DFT results

Q: What does DFT-PBEsol give for ZnRhTe (F-43m)?
A: The ⟨vF⟩ is 6.360 10⁵ m/s.

Q: What does LAK give for delta-niobium(III) nitride?
A: The ⟨vF⟩ is 8.649 10⁵ m/s.

Task: estimate the DFT-PBEsol result for Pd2CuGa (P4/mmm) ((001) plane strained biaxially by -1.6%) (remark: doubtful).
Answer: ⟨vF⟩ 5.741 10⁵ m/s

Q: What does HSE06+D3(BJ) give for 1T-silicon ditelluride ([1-100] axis strained uniaxially by +1.2%)?
A: The ⟨vF⟩ is 5.475 10⁵ m/s, the E(ε) − E(0) is 0.514 meV/atom and the uniaxial stress (+ tensile, − compressive) is 0.672 GPa.

Q: What does TPSS give for Ni2AuZn (I4/mmm) (-2.25% biaxial strain in the (001) plane)?
A: The ⟨vF⟩ is 3.171 10⁵ m/s.

Q: What does DFT-PBEsol give for CuScSeTe (R3m) (on the lattice of CuGaSeTe) (remark: doubtful)?
A: The ⟨vF⟩ is 1.813 10⁵ m/s.

Task: estimate the GW (G₀W₀@PBE) result for elemental iodine (I4/mmm) (remark: doubtful).
Answer: ⟨vF⟩ 13.08 10⁵ m/s

Q: What does DFT-r2SCAN give for NiAs-type scandium monotelluride ((10-10) plane strained biaxially by -1.5%) (remark: doubtful)?
A: The ⟨vF⟩ is 2.951 10⁵ m/s.

Task: estimate the DFT-r2SCAN result for YbPt (Pm-3m) (-1.2% biaxial strain in the (111) plane) (remark: doubtful).
Answer: ⟨vF⟩ 0.376 10⁵ m/s

Task: estimate the DFT (LDA) result for hcp nickel (remark: doubtful).
Answer: ⟨vF⟩ 1.987 10⁵ m/s

Q: What does DFT-PBEsol give for CeNi2In (Fm-3m)?
A: The ⟨vF⟩ is 2.741 10⁵ m/s.

Q: What does BEEF-vdW give for CdGa3 (Cmmm) (remark: doubtful)?
A: The ⟨vF⟩ is 11.08 10⁵ m/s.

Task: estimate the rev-vdW-DF2 result for RuIr (P-3m1) (-3% biaxial strain in the (0001) plane, other dimensions held).
Answer: ⟨vF⟩ 5.483 10⁵ m/s

Q: What does MS-PBEl give for PtAg3 (Pm-3m)?
A: The ⟨vF⟩ is 8.180 10⁵ m/s.

Q: What does DFT-PBEsol give for CsCl-type YSb (Pm-3m) (remark: doubtful)?
A: The ⟨vF⟩ is 3.465 10⁵ m/s.

Task: estimate the rVV10+SOC result for BaSn2 (P6/mmm) (remark: doubtful).
Answer: ⟨vF⟩ 5.575 10⁵ m/s

Task: estimate the mBEEF result for MgSc2Rh (P4/mmm) (remark: doubtful).
Answer: ⟨vF⟩ 3.487 10⁵ m/s

Q: What does DFT-r2SCAN give for Bi (Pnma) (at 2 GPa)?
A: The ⟨vF⟩ is 6.806 10⁵ m/s.

Task: estimate the rSCAN result for CuInSTe (R3m) (remark: doubtful).
Answer: ⟨vF⟩ 3.573 10⁵ m/s

When unstrained Co2FeSi (L2_1 full Heusler, Fm-3m) is measured, the ordered moment is 2.6 μB (for Fe, 300 K, XMCD at L2).
Task: estimate the DFT (LDA) result for L21 Co2FeSi (+3.6% shear deformation between [001] and [110]).
Answer: ⟨vF⟩ 1.938 10⁵ m/s, spin polarisation of the electronic states near the Fermi level -71.14 % and maximum atom-resolved spin moment 2.679 Bohr magnetons

Task: estimate the DFT-HSE06 result for CaZrPI (R3m).
Answer: ⟨vF⟩ 1.818 10⁵ m/s

Task: estimate the WC result for Ti2MoPt (P4/mmm) (remark: doubtful).
Answer: ⟨vF⟩ 3.192 10⁵ m/s

Q: What does rMS-RPBEl give for yttrium monobismuthide (Pm-3m) (remark: doubtful)?
A: The ⟨vF⟩ is 3.588 10⁵ m/s.

Task: estimate the rev-vdW-DF2 result for NbAu2 (P6/mmm) (-4.5% biaxial strain in the (11-20) plane) (remark: doubtful).
Answer: ⟨vF⟩ 5.411 10⁵ m/s

Task: estimate the DFT-PBEsol result for Nb2MoRu (P4/mmm) (remark: doubtful).
Answer: ⟨vF⟩ 3.731 10⁵ m/s

Q: What does HSE03 give for Pd3Al (Cmmm) (remark: doubtful)?
A: The ⟨vF⟩ is 5.128 10⁵ m/s.

Q: What does DFT-PBEsol give for MoIr2 (P6/mmm) (cell parameters taken from MoNi2) (remark: doubtful)?
A: The ⟨vF⟩ is 6.897 10⁵ m/s.

Q: What does SCAN give for LuCo (Cmcm)?
A: The ⟨vF⟩ is 1.902 10⁵ m/s.

Task: estimate the DFT-PBEsol result for titanium tritelluride (P4/mmm) (cell parameters taken from SnTe3) (remark: doubtful).
Answer: ⟨vF⟩ 3.831 10⁵ m/s

Task: estimate the DFT (LDA) result for HgSnSeTe (Amm2) (remark: doubtful).
Answer: ⟨vF⟩ 9.334 10⁵ m/s

Q: What does DFT-PBEsol give for TaCo (Pm-3m) ((001) plane strained biaxially by -2%) (remark: not the ground state)?
A: The ⟨vF⟩ is 3.118 10⁵ m/s, the spin polarisation of the electronic states near the Fermi level is -12.71 %, the maximum atom-resolved spin moment is 0.886 Bohr magnetons, the orbital part of the moment on the most strongly magnetic element is 0.074 Bohr magnetons and the average in-plane normal stress (+ tensile, − compressive) is 3.070 GPa.

Q: What does DFT-HSE06 give for CdBiSeS (R3m) (remark: doubtful)?
A: The ⟨vF⟩ is 6.805 10⁵ m/s.